Simulation summary

At the PET-OMAD-S (machine-learned potential) level, In4NP3 in R3m (+1% biaxial strain in the (0001) plane) (remark: without LO-TO splitting) shows an ω_max(Γ) of 499 cm-1.
At the MACE-MPA-0+D3(BJ) (machine-learned potential) level, Al2 S2 Se1 in Imm2 (remark: without LO-TO splitting) shows an ω_max(Γ) of 436 cm-1.
At the PBEsol+D3(BJ) level, Br1 I4 Rb5 in I4/mmm shows a harmonic mean of the directional hole effective masses of 1.032 m₀.
According to RPA@r²SCAN, Au1 Sn1 in Pm-3m has a formation energy of 0.0 eV atom⁻¹. Experiment gives Au1 Sn1 (NiAs type, P63/mmc) a formation enthalpy of -30.1 kJ/mol (298 K).
At the DFT-r2SCAN level, C3 Si2 Ta1 in P63mc shows a formation energy of -0.1 eV atom⁻¹.
At the r²SCAN+rVV10 level, Cr1 F6 Ge1 In1 in P3 (uniaxial strain ε = +0.75% along [11-20]) shows a cell volume per atom of 16 Å^3/atom.
According to PET-OMat-S (machine-learned potential), Ag1 Cu3 Hg2 in P-3m1 has a cell volume per atom of 16 Å^3/atom.
According to r²SCAN+SOC, Al4 Cu2 Rh1 in Cmmm has a density of states within about 0.2 eV of the Fermi energy of 0.228 states/eV per atom.
At the MS-PBEl level, Hf2 N1 Nb1 Ti1 in P4/mmm shows a cell volume per atom of 16 Å^3/atom.
At the DFT-PBEsol level, alpha-KHF2 in I4/mcm shows a bulk modulus B of 29 GPa. As measured, KHF2 (I4/mcm) has a bulk modulus of 25.1 GPa (powder).
At the vdW-DF3-opt2 level, PbCdSn2Se4 in C2/m (remark: doubtful: the gap is so narrow that the bands may be inverted) shows an electron effective mass of 0.16 m₀.
According to DFT (LDA), Ga5 In1 P5 Sb1 in P3m1 has a cell volume per atom of 22 Å^3/atom.